Calculated properties

Crystal & Symmetry & System & lab value & Method & Remark & Result \\
\hline
GaAl3O6 & R3 & +3% uniaxial strain along [0001], other dimensions held & GaAl3O6 (alloy, R-3c): band gap = 7.88 eV (film, XPS energy-loss onset) & PBEsol & - & calculated band-gap energy 4.43 eV \\
SnGeSi & Pm & - & - & PET-MAD-S 1.6 (machine-learned potential) & - & atomic volume 25.7 Å³/atom \\
SrZrS2F2 & P4mm & - & - & SevenNet-0 (machine-learned potential) & - & B0 100 GPa \\
monoclinic Zn₃STe₂ & #8 & -3% equibiaxial strain in (010) & - & PET-OMat-S (machine-learned potential) & - & atomic volume 25.2 Å³/atom \\
trigonal TaSi₂C₃ & #156 & -1.6% equibiaxial strain in (0001) & - & r2SCAN & - & electronic density of states near the Fermi level (within about 0.4 eV) 0.198 states/eV per atom; strain-induced change in total energy 9.303 meV atom⁻¹; average in-plane normal stress (+ tensile, − compressive) -8.050 GPa \\
trigonal BPO₄ & #152 & at p = 15 GPa & - & HSE06 & - & calculated band-gap energy 10.00 eV \\
monoclinic CrMoB₈ & #12 & +3% equibiaxial strain in (010) & - & PET-OMat-S (machine-learned potential) & - & atomic volume 8.4 Å³/atom \\
tetragonal ordered PbHf₀.₅Ti₀.₅O₃ & #123 & - & - & PBE & - & lowest Γ-point phonon frequency excluding acoustic modes (imaginary reported as negative) -231.4 cm^-1 \\
tetragonal CaBiS₂F & #129 & - & - & PBE+D3(BJ) & without LO-TO splitting & highest Γ-point phonon frequency 387 cm^-1 \\
Pb2SSe & P21/m & - & - & PBE & - & atomic volume 28.5 Å³/atom \\
cubic Ba₂PbHfO₆ & #225 & - & - & PBEsol & doubtful & directionally averaged hole effective mass (harmonic mean) 1.215 m0 \\
trigonal K₂PdC₂ & #164 & - & - & PET-OMAD-S (machine-learned potential) & - & Hill-averaged shear modulus GH 15.64 GPa; Young's modulus (Voigt–Reuss–Hill average) 41.03 GPa; elastic stiffness constant C11 36.94 GPa; elastic stiffness constant C12 17.59 GPa; elastic stiffness constant C13 10.60 GPa; elastic stiffness constant C33 267.0 GPa \\
rhombohedral Cs₄MnAs₂Cl₁₂ & #166 & -0.75% [11̄00] uniaxial strain & - & PBE & - & total magnetic moment per atom 0.26 μB per atom \\
hcp Pt & #194 & - & - & AM05 & doubtful & electronic density of states near the Fermi level (within about 0.2 eV) 1.865 states/eV per atom \\
hexagonal Ni₂NBr & #187 & - & - & r2SCAN & doubtful & enthalpy of formation 0.43 eV per atom \\
Ge7Si3 & R3m & +3% biaxial strain in the (0001) plane & - & PBEsol & doubtful & strain-induced change in total energy 20.27 meV atom⁻¹ \\
tetragonal SrMg₂Tl & #123 & - & - & PET-MAD-S 1.6 (machine-learned potential) & doubtful: it relaxed to a cell whose proportions differ from the given one's by over 8%; without LO-TO splitting & highest Γ-point phonon frequency 198 cm^-1 \\
cubic ordered ZnSe₀.₂₅S₀.₇₅ & #215 & - & - & PBEsol & without LO-TO splitting & highest Γ-point phonon frequency 310 cm^-1 \\
SnSiO4 & Cmmm & - & - & LDA & - & calculated minimum direct band gap 2.414 eV \\
rhombohedral ReLi₂Cl₆ & #148 & - & - & HSEsol & not the ground state & calculated band-gap energy 2.58 eV \\
PbSiC2 & P3m1 & - & - & PBEsol & - & volumetric mass density 7.684 g/cm³; mean nearest-neighbour distance 1.990 Å; lattice constant a 3.391 Å; cell parameter along the c axis 16.89 Å; Pb-site bond length averaged over the 4 nearest neighbours 2.199 Å \\
pyrochlore Lu₂V₂O₇ & #227 & - & - & PBE+U & - & atomic volume 11.3 Å³/atom \\
ε-InSe & - & -2% equibiaxial strain in (0001) & unstrained InSe (P-6m2): band gap = 1.31 eV (4 K, near-band-edge photoluminescence peak) & B3PW91 & - & calculated minimum direct band gap 1.757 eV \\
KNa2Cl3 & Immm & +2% uniaxial strain along [100] & - & PBEsol & - & strain-induced change in total energy 0.598 meV atom⁻¹; tension-positive uniaxial stress 0.574 GPa \\